Computed values

When TaNb2Ga2 (P4/mbm) is calculated with r²SCAN, the volume per atom is 16.6 Å³/atom. We ran r²SCAN on Y5Mg4In (P4/mmm) and found that its volume per atom is 27.4 Å³/atom. We ran r²SCAN on MgZn2O3 (Immm) and found that its volume per atom is 9.6 Å³/atom. We ran r²SCAN+U on Sr3Cu2O4Cl2 (I4/mmm) and found that its volume per atom is 16.0 Å³/atom. When Sc2Rh5B2As (P4/mbm) is calculated with r²SCAN, the volume per atom is 13.2 Å³/atom. We ran r²SCAN+rVV10 on RbAuPSe2S (C2/m) and found that its volume per atom is 26.9 Å³/atom. We ran r²SCAN on Dy2Mn3Si5 (P4/mnc) and found that its volume per atom is 15.4 Å³/atom. When Rb3Mg2HgCl9 (P-3m1) is calculated with r²SCAN+rVV10, the volume per atom is 26.0 Å³/atom. We ran r²SCAN on AcRuO4Cl (C2/m) and found that its volume per atom is 20.6 Å³/atom. We ran r²SCAN on Ni3C (Pnma) and found that its volume per atom is 9.1 Å³/atom. We ran r²SCAN on ZrPdAu2 (Pmmn) and found that its volume per atom is 17.5 Å³/atom. When Hf3Ni2Si3 (Cmcm) is calculated with r²SCAN, the volume per atom is 15.1 Å³/atom. Measurements on Hf3Ni2Si3 (Cmcm) find a volume of 15.35 Å³/atom (diffraction). We ran r²SCAN on Ca3Pt2Ag (P4/mmm) and found that its volume per atom is 22.2 Å³/atom. We ran r²SCAN+rVV10 on Hf3NbSe8 (R-3m) and found that its volume per atom is 25.1 Å³/atom. When C13H16N4PtS4 (P-1) is calculated with r²SCAN+rVV10, the volume per atom is 11.0 Å³/atom. We ran r²SCAN on CaSc2Pd3 (P4/mmm) and found that its volume per atom is 19.2 Å³/atom.